Computed values

formula  space group  case  observed  method  remark  highest zone-center phonon frequency [cm⁻¹]
Al<sub>2</sub>InYN<sub>4</sub>  #12  -  -  DFT (PBEsol)  without LO-TO splitting  637
Ge5SnS5Te  P3m1  -  -  SevenNet-l3i5 (machine-learned potential)  without LO-TO splitting  311
AuAgNb<sub>16</sub>  #12  -  -  DFT (PBEsol)  without LO-TO splitting  230
SnIrHf  #216  -  -  PET-OMat-S (machine-learned potential)  without LO-TO splitting  143
Ag<sub>4</sub>RbFr<sub>3</sub>  #47  -  -  hybrid DFT (HSE06)  without LO-TO splitting  61
Bi<sub>2</sub>S<sub>2</sub>Se  #71  -  -  PET-OMat-S (machine-learned potential)  without LO-TO splitting  215
BiPt<sub>8</sub>Sc<sub>2</sub>  #123  -  -  SevenNet-l3i5 (machine-learned potential)  without LO-TO splitting  245
CBr<sub>3</sub>F (tribromofluoromethane)  #62  at 3 GPa  -  r2SCAN+D3(BJ)  without LO-TO splitting  1059
Cl (chlorine)  #64  at 1.5 GPa  Cl (Cmce) at ambient pressure: highest zone-centre phonon = 539 cm⁻¹ (Raman spectroscopy)  rev-vdW-DF2  without LO-TO splitting  446
Cd<sub>5</sub>CaAs<sub>4</sub>  #164  -  -  PET-MAD-S 1.6 (machine-learned potential)  without LO-TO splitting  196
Fe<sub>2</sub>YCaO<sub>5</sub>  #123  -  -  DFT (PBEsol)  without LO-TO splitting  637
TiLa<sub>5</sub>Se<sub>4</sub>  #87  -  -  PET-OMat-S (machine-learned potential)  without LO-TO splitting  157
Co<sub>13</sub>Ti<sub>3</sub>  #187  -  -  EAM (force field)  without LO-TO splitting  348
CuLaSnAsP  #8  -  -  PET-OMAD-S (machine-learned potential)  without LO-TO splitting  283
SnTi<sub>2</sub>Ca<sub>2</sub>O<sub>8</sub>  #12  -  -  DFT (PBEsol)  without LO-TO splitting  668
CuBaSO  #47  -  -  MACE-MPA-0 (machine-learned potential)  without LO-TO splitting  395
RbClF<sub>6</sub>  #166  -  -  SevenNet-0 (machine-learned potential)  doubtful: it relaxed to a cell whose proportions differ from the given one's by over 8%; without LO-TO splitting  536
Ni<sub>5</sub>PdFe<sub>2</sub>  #55  -  -  MACE-MPA-0 (machine-learned potential)  without LO-TO splitting  260
Ru<sub>4</sub>MoV<sub>5</sub>  #123  -  -  DFT (PBEsol)  without LO-TO splitting  302
Sc<sub>3</sub>LaAs<sub>4</sub>Se<sub>4</sub>  #6  -  -  MACE-MPA-0 (machine-learned potential)  without LO-TO splitting  229
SnIn<sub>4</sub>Cu<sub>3</sub>  #99  -  -  PET-OMat-S (machine-learned potential)  without LO-TO splitting  132
C4H3N3  Pc  at 6 GPa  -  r2SCAN+D3(BJ)  doubtful; without LO-TO splitting  3309
CuAl8  I4/mmm  -  -  EAM (force field)  without LO-TO splitting  269
CS<sub>2</sub> (carbon disulfide)  #62  at 1 GPa  CS2 (Cmce) at ambient pressure: highest zone-centre phonon = 1530 cm⁻¹ (ATR infrared)  PBEsol+D3(BJ)  without LO-TO splitting  1533